Computed values

| Crystal | Space group | Case | Method | Remark | Result | experiment |
|---|---|---|---|---|---|---|
| Sn3S2Se4 | P-3m1 | - | HSE06+D3(BJ) | - | lowest Γ-point phonon frequency excluding acoustic modes (imaginary reported as negative) 23.99 cm⁻¹ | - |
| magnesium nitride | P63/mmc | -2.25% biaxial strain in the (0001) plane | r²SCAN | - | lowest Γ-point phonon frequency excluding acoustic modes (imaginary reported as negative) 140.7 cm⁻¹ | - |
| Cd5HgZn2Te8 | P3m1 | - | r²SCAN | without LO-TO splitting | highest-frequency Γ mode without LO–TO splitting 185 cm⁻¹ | - |
| gallium(III) oxide | Ia-3 | - | GGA-PBEsol | - | calculated minimum vertical band gap 2.578 eV | Ga2O3 (β, monoclinic, C2/m): smallest direct gap = 4.76 eV |
| BaIrZn3 | I4mm | - | r²SCAN-L | - | heat of formation -0.27 eV per atom | - |
| Nb2BAs | P63/mmc | - | HISS | - | electronic density of states near the Fermi level (within about 0.2 eV) 0.228 states/eV per atom; Voigt–Reuss–Hill shear modulus 147.5 GPa; isotropic Young's modulus in the Voigt–Reuss–Hill (VRH) scheme 361.8 GPa; elastic stiffness c11 355.0 GPa; elastic stiffness c12 130.9 GPa; elastic stiffness c13 151.7 GPa | - |
| Mg5S3SeTe | Imm2 | - | GGA-PBEsol | - | θD^el 267.7 K | - |
| BaPtBiO6 | P312 | - | GGA-PBEsol | - | cell volume per atom 16.2 A^3/atom | - |
| Sc2C | P-3m1 | -1% biaxial strain in the (0001) plane | r²SCAN | - | cell volume per atom 17.7 A^3/atom | - |
| CsBaHgSb | F-43m | - | r²SCAN | - | crystal density 6.105 g/cc; mean nearest-neighbour (NN) spacing 3.741 Å; cell parameter a 8.639 Å; avg. NN distance at the Cs site (8 neighbors) 3.741 Å | - |
| Be2SSe | I-42d | - | LDA | - | cell volume per atom 15.1 A^3/atom | - |
| palladium diselenide | P21/c | -2% biaxial strain in the (001) plane | HSE | - | calculated VBM–CBM gap 0.82 eV | unstrained PdSe2 (layered pentagonal, Pbca): band gap = 0.5 eV (optical transmission and reflection) |
| NbAg2Au2 | Cm | - | optB88-vdW | - | electronic density of states near the Fermi level (within about 0.4 eV) 0.762 states/eV per atom | - |
| CuGaCl4 | I-4 | +2% biaxial strain in the (001) plane | r²SCAN | - | strain energy Es 0.515 meV atom⁻¹; avg. in-plane stress (+ = tension) 0.154 GPa | - |
| AgHg2InTe3Se | Cm | - | GGA-PBEsol | - | cell volume per atom 32.2 A^3/atom | - |
| ZrNiP | P63/mmc | - | r²SCAN | - | cell volume per atom 14.7 A^3/atom | - |